Computed values

ZnNi2WO6 in R3 by r²SCAN => bulk elastic modulus 133 GPa
Co2Te3O8 in C2/c by HSE => calculated band gap 3.91 eV
ordered Cd0.8Zn0.2Te in I-4, elements: metals by r²SCAN => E_form of the lowest-energy stoichiometric antisite pair 0.05 eV
CdHfCl6 in P-31c by HSE => calculated lowest direct bandgap 5.07 eV
MgHfCo4 (111) surface in F-43m by r²SCAN => surface energy γ 2.19 J m⁻²
Sr6Nb2O11 in P1 by r²SCAN => net spin moment 0.00 μB/atom
Ni3(BO3)2 in Pnnm by HSE => calculated lowest direct bandgap 5.02 eV
Pd9GaSn2 in I4mm, interstitial S by r²SCAN => volume occupied by a single inserted S atom 27.2 Å^3, change in total magnetic moment of the cell on adding one S atom 0.00 μ_B
Mg2ZnSe2S in Cmc2_1 by r²SCAN => electronic contribution to the dielectric constant from r2SCAN 4.62
PrCuGa3 in I4mm by r²SCAN+rVV10 => average volume per atom 18.4 Å³/atom [experiment: volume 18.58 Å³/atom (293 K, diffraction)]
hcp Y (0001) surface in P6_3/mmc by r²SCAN (remark: on (0001)) => Ea(N2* dissociation, r2SCAN) 0.08 eV, energy of dissociatively adsorbed N2 with adjacent fragments, using the r²SCAN functional -6.38 eV
NaNd(CO3)2 in Pmc2_1 by G0W0 with the Bethe-Salpeter equation (from r²SCAN) (remark: 4f levels left out) => calculated Eg^opt (G0W0+BSE) 5.89 eV, G0W0-BSE energy of the first direct exciton 5.91 eV, calculated binding energy of the exciton associated with the optical gap 1.46 eV